Computed values

According to r2SCAN shifted to the HSE06 gap, Cs2Tl2PtO6 (C2/m, monoclinic) has a calculated absorption onset energy minus bandgap of 0.52 eV, an optical absorption edge at 10 μm⁻¹ (direct transitions only) of 3.22 eV, a linear absorption coefficient (direct transitions, 589 nm) of 0.00 per μm and a η_max of an ideal 0.5 μm thick solar cell (direct transitions only) of 4.9 %.
At the r2SCAN level, Na4AuPu3S8 (C2/m) shows a total magnetic moment per atom of 0.85 μB/atom.
At the r2SCAN+rVV10 level, Tl4Pm3YS8 (R-3m, rhombohedral) shows an electron eff. mass (ab plane) of 0.76 m0 and an electron mass parallel to the c-axis of 6.8 m0.
At the r2SCAN+rVV10 level, B1 HoTe shows a wavelength of the dip in reflectivity of 450 nm and a dip reflectivity R_dip of 10 %.
At the r2SCAN level, TlPrMo2O8 (Pbcn, orthorhombic) shows an average Bader volume per Tl atom of 30.6 Å³, an average Bader volume per Pr atom of 16.8 Å³, an average Bader volume per Mo atom of 10.2 Å³ and an average Bader volume per O atom of 16.1 Å³.
According to HSE06, Cu7Mn11O24 (C2/m, monoclinic) has a largest unsigned sphere-projected magnetic moment among manganese sites of 3.43 μB, a largest unsigned sphere-projected magnetic moment among copper sites of 0.74 μB and a largest unsigned sphere-projected magnetic moment among oxygen sites of 0.15 μB.
According to r2SCAN, CsK2AlO3 (C2/m, monoclinic) has an effective mass of electrons of 0.44 m0.
According to r2SCAN, SrI2-type CaCl2 has an effective mass of electrons of 2.30 m0.
According to r2SCAN+U, LiFeW2O8 (C2/c, monoclinic) has a Θ_CW of -49 K. Measurements on it find a Curie-Weiss temperature of -69.5 K (from the magnetic susceptibility, on a polycrystal).
At the r2SCAN+rVV10 level, AmScSb (P4/nmm) shows a plasma frequency ω_p of 2.04 eV, an rms Fermi velocity ⟨v_F²⟩^(1/2) of 2.94 ×10⁵ m/s, a bulk resistivity × electron mean free path of 36.0 ×10⁻¹⁶ Ω m², a smallest principal plasma frequency of 1.73 eV, a largest principal plasma frequency of 2.18 eV and a resistivity scaling figure of merit ρλ for the best axis of 31.7 ×10⁻¹⁶ Ω m².
According to r2SCAN, Zr3Fe5Co3Al (R3m) has an E_form of -0.22 eV per atom.
According to r2SCAN, Gd3OsAl3Ge2 (P-62m, hexagonal) has an electronic DOS at the Fermi energy of 0.23 per eV per atom.
At the r2SCAN level, ScIr2Sn2 (Pmmn) shows a shear modulus of elasticity of 66.2 GPa, an elastic modulus (E) of 173 GPa, a Poisson's ratio ν of 0.31, a mass density of 11.5 g/cm³, a bulk modulus under hydrostatic loading of 152 GPa and a universal anisotropic index of 0.12.
According to r2SCAN+U, Ca3V5O12 (C2/c) has a ratio of bulk to shear moduli (K/G) of 2.15, a longitudinal sound velocity of 7.43 km/s, a sound velocity v_T (shear mode) of 3.98 km/s, an average sound velocity of 4.44 km/s, a Debye temperature θ_D of 578 K and an amorphous limit of the lattice thermal conductivity of 1.6 W/mK.
According to HSE06, BiHgSbS4 (C2/m, monoclinic) has a calculated energy gap of 1.68 eV.
According to HSE06, Rb2Pt3S4 (Fmmm, orthorhombic) has a calculated E_g (direct) of 2.55 eV, a calculated E_gap with SO coupling of 2.36 eV and a calculated direct gap E_g,dir with spin-orbit coupling included of 2.55 eV.
According to r2SCAN, Y2Co2SnC (Immm, orthorhombic) has an Im ε_inter at ħω = 0.5 eV of 36, an Im ε_inter at ħω = 0.75 eV of 26, an Im ε_inter at ħω = 1 eV of 22, an Im ε_inter at ħω = 1.25 eV of 16, an Im ε_inter at ħω = 1.5 eV of 15 and an Im ε_inter at ħω = 2 eV of 17.
According to r2SCAN, Cu4InSb (F-43m, cubic) (remark: metallic, and in good metals electrons carry most of the heat) has a ratio of bulk to shear moduli (K/G) of 4.30, a longitudinal sound velocity of 4.01 km/s, a sound velocity v_T (shear mode) of 1.69 km/s, an average sound velocity of 1.91 km/s, a Debye temperature θ_D of 229 K and an amorphous limit of the lattice thermal conductivity of 0.67 W/mK.
At the r2SCAN+rVV10 level, Bi3SbS6 (P21/m) shows a single-crystal elastic constant C11 of 57.5 GPa, a single-crystal elastic constant C12 of 23.7 GPa, a single-crystal elastic constant C13 of 21.5 GPa, a single-crystal elastic constant C22 of 89.3 GPa, a single-crystal elastic constant C23 of 18.5 GPa and a single-crystal elastic constant C33 of 42.8 GPa.
According to r2SCAN+rVV10, RbHg3Cl7 (C2/m, monoclinic) has an in-plane electron effective mass of 0.45 m0, an electron effective mass m_n* (density of states) of 0.55 m0, a 300 K effective density of conduction-band states N_C of 1e+19 cm⁻³, a gap to the next-higher conduction band of 1.20 eV, a valence-band hole effective mass of 1.8 m0 and a hole eff. mass (in-plane) of 3.0 m0.
According to r2SCAN, PmScS3 (Pnma, orthorhombic) has an E_form of -2.32 eV per atom.
According to r2SCAN+U, CaMnAs2O7 (P21/c, monoclinic) has an electron occupation of the 2p subshell per oxygen atom of 5.1 and a VBM-referenced center of mass of the occupied O 2p partial DOS of -3.74 eV.
According to r2SCAN, Ca2Os2O7 (C2, monoclinic) has a bulk modulus of 167 GPa.
At the r2SCAN level, pyrochlore Cd2Ta2O7 shows a single-crystal elastic constant C11 of 290 GPa, a single-crystal elastic constant C12 of 117 GPa and a single-crystal elastic constant C44 of 99.2 GPa.
At the r2SCAN+rVV10 level, Y4AsTeSe2 (P2/m, monoclinic) shows a mean atomic volume of 25.2 A^3/atom.
According to r2SCAN+rVV10, Na2Ag2CaCl6 (C2/m, monoclinic) has an E_form of -1.76 eV per atom.
At the r2SCAN level, Pb3CdF8 (Pm-3m, cubic) shows an E above hull of 14 meV/atom, a cohesion energy of 3.91 eV per atom, a mass density of 7.61 g/cm³ and a ΔH_f (incl. SOC) of -2.430 eV per atom.
At the r2SCAN+rVV10 level, CrPTeS3 (C2/m, monoclinic) shows an average partial charge on chromium by Bader partitioning of 1.28 e, an average partial charge on phosphorus by Bader partitioning of 1.13 e, an average partial charge on tellurium by Bader partitioning of -0.15 e and an average partial charge on sulfur by Bader partitioning of -0.75 e.
At the r2SCAN level, Ca12MgZn6 (Im-3, cubic) shows an electronic DOS at the Fermi energy of 0.78 per eV per atom.
At the r2SCAN+rVV10 level, C12H8CuIN4 (P-1, triclinic) shows an electron occupation of the 3d subshell per copper atom of 9.8, a VBM-referenced center of mass of the occupied Cu 3d partial DOS of -1.06 eV, an electron occupation of the 2p subshell per carbon atom of 2.4, a VBM-referenced center of mass of the occupied C 2p partial DOS of -6.42 eV, an electron occupation of the 2p subshell per nitrogen atom of 3.4 and a VBM-referenced center of mass of the occupied N 2p partial DOS of -5.36 eV.
According to r2SCAN shifted to the HSE06 gap, CaGa2As2 (P63/mmc, hexagonal) has a refractive index at 589 nm (E ⊥ c) of 3.97 and a refractive index at 589 nm for light polarized along c of 3.98.
At the r2SCAN level, ZrRu2 (Fd-3m, cubic) shows an unscreened Drude plasma energy of 2.58 eV, a lowest bare plasma energy over all polarisations of 2.53 eV, a lowest plasmon energy ħω_pl of 10.22 eV, a plasmonic quality factor −ε_1/ε_2 at 633 nm of 0.23, an absorptance averaged over the solar spectrum in the opaque limit of 29 % and a fraction of daylight transmitted by a 10-nm-thick film of 8 %.